Calculated properties

monoclinic SnGeSb2Te5 (Cm) by DFT (PBE) -> unit-cell parameter a 13.79 Å, b 6.214 Å, lattice parameter c 9.739 Å, density 5.937 g/cm³, mean nearest-neighbor separation 2.909 Å, interaxial angle β in the conventional cell 134.0 °; vs measured: SnGeSb2Te5 (trigonal, P-3m1): density = 6.46 g/cm³ (X-ray density)
monoclinic In2Ga2As3Sb (Pm) by DFT (PBEsol) -> unit-cell parameter a 6.909 Å, b 4.207 Å, lattice parameter c 7.366 Å, density 5.551 g/cm³, mean nearest-neighbor separation 2.535 Å, interaxial angle β in the conventional cell 90.20 °
rock-salt zinc monoxide, S on the O site, on 1 of 16 sublattice sites by DFT (PBE) -> unit-cell parameter a 4.385 Å, mean dopant-site bond length (CN = 6) 2.339 Å, relative change in mean atomic volume 3.931 %
trigonal trimagnesium diantimonide (P-3m1), Ga on the Mg site (7-fold site), on 1 of 27 sublattice sites by DFT (r2SCAN) -> unit-cell parameter a 4.569 Å, mean dopant-site bond length (CN = 7) 2.965 Å, relative change in mean atomic volume -0.274 %
PtNiGe2, (010) slab, with a thickness of about 11 Å, orientation given in the ordered crystal's own axes by DFT (PBE) -> unit-cell parameter a 3.649 Å, b 6.063 Å, mean nearest-neighbor separation 2.448 Å, vertical height h between the lowest and highest atoms 10.33 Å
tetragonal GeSiO4 (P-421m), N on the O site (next to 2 Ge and 1 Si), x_N = 3.12% by DFT (PBEsol) -> unit-cell parameter a 4.309 Å, lattice parameter c 5.592 Å, mean dopant-site bond length (CN = 3) 1.864 Å, relative change in mean atomic volume 0.413 %
TiSi3O8 (P3m1) by DFT (r2SCAN) -> unit-cell parameter a 5.364 Å, lattice parameter c 8.956 Å, density 1.935 g/cm³, mean nearest-neighbor separation 1.623 Å, Si–neighbour distance averaged over the 4 closest atoms 1.615 Å
perovskite potassium trifluoronickelate, Au on the Ni site, on 1 of 6 sublattice sites by DFT (PBEsol) -> unit-cell parameter a 4.039 Å, mean dopant-site bond length (CN = 6) 2.249 Å, relative change in mean atomic volume 4.804 %
tetragonal HfNiSi (I-4m2), Ge on the Si site, at a (001) biaxial strain of -0.75% (ordered structure's axes), site fraction 1/8 by DFT (PBE) -> unit-cell parameter a 4.059 Å, lattice parameter c 5.832 Å, mean dopant-site bond length (CN = 4) 2.526 Å, relative change in mean atomic volume 0.280 %
Mg2Zn3O5 (R-3m) by DFT (r2SCAN) -> unit-cell parameter a 3.004 Å, lattice parameter c 36.66 Å
rhombohedral CdPtF6 (R-3) by DFT (PBEsol) -> unit-cell parameter a 5.168 Å, lattice parameter c 14.53 Å; vs measured: a = 5.118, c = 14.623 Å (diffraction)
orthorhombic AlGaPAs (Pmm2) by DFT (PBEsol) -> unit-cell parameter a 3.932 Å, b 3.935 Å, lattice parameter c 5.560 Å
Mg3Zr3Tl2 (Amm2), Nb substituting for Zr (site 1 of 2), 16.7% Nb by DFT-LDA -> unit-cell parameter a 4.806 Å, b 6.609 Å, lattice parameter c 10.42 Å, mean dopant-site bond length (CN = 12) 3.083 Å, relative change in mean atomic volume -1.672 %
D023 zirconium trialuminide (I4/mmm), Hg on the Al site (site 3 of 3), x_Hg = 8.33% by DFT (r2SCAN) -> unit-cell parameter a 4.050 Å, lattice parameter c 17.23 Å, mean dopant-site bond length (CN = 12) 2.946 Å, relative change in mean atomic volume 2.665 %
elemental ruthenium, (0001) slab, ca. 9 Å thick by DFT (PBE) -> unit-cell parameter a 2.722 Å, mean nearest-neighbor separation 2.598 Å, vertical height h between the lowest and highest atoms 6.298 Å
Mo2CrN3 (P-6m2), Sb substituting for Mo, 12.5% Sb by DFT (PBEsol) -> unit-cell parameter a 2.825 Å, lattice parameter c 8.340 Å, mean dopant-site bond length (CN = 6) 2.337 Å, relative change in mean atomic volume 3.637 %
hexagonal MoPtTe4 (P-6m2), Nb on the Mo site, on 1 of 4 sublattice sites by rVV10 -> unit-cell parameter a 3.756 Å, lattice parameter c 13.29 Å, mean dopant-site bond length (CN = 6) 2.833 Å, relative change in mean atomic volume 0.360 %
orthorhombic HfZr3N4 (Imm2), Cl on the N site (next to 2 Hf and 4 Zr), x_Cl = 12.5% by DFT (r2SCAN) -> unit-cell parameter a 3.227 Å, b 11.27 Å, lattice parameter c 5.576 Å, mean dopant-site bond length (CN = 6) 2.489 Å, relative change in mean atomic volume 6.071 %
monoclinic Hf2Ti3NbN6 (C2/m) by DFT (r2SCAN) -> unit-cell parameter a 16.06 Å, b 3.100 Å, lattice parameter c 5.350 Å, interaxial angle β in the conventional cell 109.3 °
MoSSe, two-dimensional crystal by DFT (r2SCAN) -> unit-cell parameter a 3.251 Å, b 5.624 Å, mean nearest-neighbor separation 2.445 Å, vertical height h between the lowest and highest atoms 3.345 Å, S–neighbour distance averaged over the 3 closest atoms 2.409 Å
PtNiGeSi (Pmn21) by DFT (PBE) -> unit-cell parameter a 3.530 Å, b 5.597 Å, lattice parameter c 5.924 Å, density 10.06 g/cm³, mean nearest-neighbor separation 2.428 Å, min. internuclear distance 2.396 Å
hexagonal TaNbN2 (P-6), C on the N site, x_C = 5.56% by DFT (PBEsol) -> unit-cell parameter a 5.190 Å, lattice parameter c 5.796 Å, mean dopant-site bond length (CN = 5) 2.135 Å, relative change in mean atomic volume 0.265 %
LiNbO3-type ZnTiO3 (R3c), Al substituting for Zn, 1 in 8 by DFT (PBEsol) -> unit-cell parameter a 5.056 Å, lattice parameter c 13.73 Å, mean dopant-site bond length (CN = 6) 1.930 Å, relative change in mean atomic volume -0.854 %
tetragonal yttrium oxide chloride (P4/nmm), Se on the Cl site, (001)-oriented, in-plane biaxial strain of -1.5%, 1 of 8 sites doped by DFT (PBEsol) -> unit-cell parameter a 3.806 Å, lattice parameter c 6.878 Å, mean dopant-site bond length (CN = 18) 3.311 Å, relative change in mean atomic volume 2.239 %
tetragonal Nb2Cr2CN (P4mm) by DFT (r2SCAN) -> unit-cell parameter a 3.046 Å, lattice parameter c 7.299 Å, density 7.743 g/cm³, mean nearest-neighbor separation 2.070 Å, min. internuclear distance 2.008 Å
tetragonal Ti2CN (P4/mmm) by DFT (PBE) -> unit-cell parameter a 3.032 Å, lattice parameter c 4.290 Å
rock-salt hafnium(III) nitride (Fm-3m) by DFT (PBEsol) -> unit-cell parameter a 4.501 Å, density 14.02 g/cm³, mean nearest-neighbor separation 2.251 Å, Hf–neighbour distance averaged over the 6 closest atoms 2.251 Å; vs measured: a = 4.54 Å (rock-salt), density = 13.8 g/cm³
trigonal MnVCS (P3m1), N on the C site (next to 6 V), x_N = 25% by DFT (PBEsol) -> unit-cell parameter a 2.906 Å, lattice parameter c 11.38 Å, mean dopant-site bond length (CN = 6) 2.101 Å, relative change in mean atomic volume -0.171 %
orthorhombic PtNi3Si4 (Pmc21), Sn on the Si site (site 2 of 4), x_Sn = 12.5% by DFT (PBE) -> unit-cell parameter a 3.442 Å, b 11.63 Å, lattice parameter c 5.434 Å, mean dopant-site bond length (CN = 8) 2.675 Å, relative change in mean atomic volume 4.676 %
WSeTe (P63mc) by rVV10 -> unit-cell parameter a 3.472 Å, lattice parameter c 13.70 Å, density 9.066 g/cm³, mean nearest-neighbor separation 2.646 Å, average layer spacing d_avg 6.848 Å
orthorhombic SrCaPt2Cd (Imm2) by DFT (PBEsol) -> unit-cell parameter a 4.469 Å, b 5.836 Å, lattice parameter c 8.836 Å, density 9.085 g/cm³, mean nearest-neighbor separation 2.847 Å, min. internuclear distance 2.665 Å
orthorhombic GeSi5 (Imm2), Al on the Ge site, on 1 of 5 sublattice sites by DFT (PBE) -> unit-cell parameter a 3.902 Å, b 11.71 Å, lattice parameter c 5.540 Å, mean dopant-site bond length (CN = 4) 2.446 Å, relative change in mean atomic volume 0.403 %